DFT results

PBE+D4 predicts that trigonal tellurium in #152 has a volume of 32.0 Å³/atom. Experiment gives it a volume of 33.77 Å³/atom (diffraction).

MACE-MPA-0 (machine-learned potential) gives orthorhombic SnGeO4 in #30 a volume of 10.9 Å³/atom.